We ran PET-OMat-S (machine-learned potential) on Ba1 Eu1 O6 Sn2 (P4/mmm) (remark: without LO-TO splitting) and found that its highest optical phonon frequency at Γ is 697 cm⁻¹.
When Hg1 Se3 Zn2 (Immm) is calculated with MACE-MPA-0 (machine-learned potential), the ΔH$_{f}$ is -0.28 eV/atom.
We ran DFT-HSE06 on a 2D form of Bi2 Te3 and found that its E$_{vac}$ − E$_{VBM}$ is 5.72 eV.
When Ba2 Nb1 Nd1 O6 (C2/m) is calculated with DFT-PBE, the maximum site-projected spin moment is 2.922 μ_B.
When B2 Lu1 O6 V1 (R$\bar{3}$) is calculated with DFT-r2SCAN, the maximum site-projected spin moment is 1.870 μ_B.
When Cr2 O4 Zn1 (Fd$\bar{3}$m) (+2.4% isotropic strain within the (001) plane) is calculated with DFT-PBE (remark: not the ground state; doubtful: it includes the strain energy of another functional's geometry), the strain energy is -0.836 meV/atom.
Measurements on unstrained Ni1 O1 (R-3m) find a highest zone-centre phonon of 398.6 cm⁻¹ (295 K, infrared reflectivity). We ran DFT-r2SCAN on Ni1 O1 (P4$_{2}$/mmc) (-1% axial strain in the [100] direction) (remark: without LO-TO splitting) and found that its highest optical phonon frequency at Γ is 704 cm⁻¹.
We ran DFT-PBE on ZrO2 (P42/nmc) (+2.25% shear strain between [110] and [001]) and found that its strain energy is 0.252 meV/atom and its shear stress is 0.312 GPa.
When Pt1 S8 Sn3 (R$\bar{3}$m) is calculated with DFT-PBE, the ΔH$_{f}$ is -0.38 eV/atom.
When Ge1 Mg2 O4 Sn1 (Cm) is calculated with DFT-r2SCAN, the calculated direct band gap is 2.126 eV.
When Br3 Cs1 Tl1 (Pm$\bar{3}$m) (+3% axial strain along [110] at fixed cross-section) is calculated with PBE+D4, the density of states within about 0.2 eV of the Fermi energy is 0.239 states/eV per atom, the strain energy is 3.112 meV/atom and the axial stress under uniaxial loading (tensile positive) is 0.812 GPa.
We ran DFT-PBEsol on As1 B1 P1 Tl1 (R3m) and found that its a-axis length is 3.746 Å, its lattice constant c is 19.47 Å, its calculated density is 6.761 g cm⁻³, its average distance from each atom to its closest neighbor is 2.149 Å, its d$_{min}$(As–first shell) is 2.253 Å and its longest As–X distance (X = first-shell neighbor) is 2.253 Å.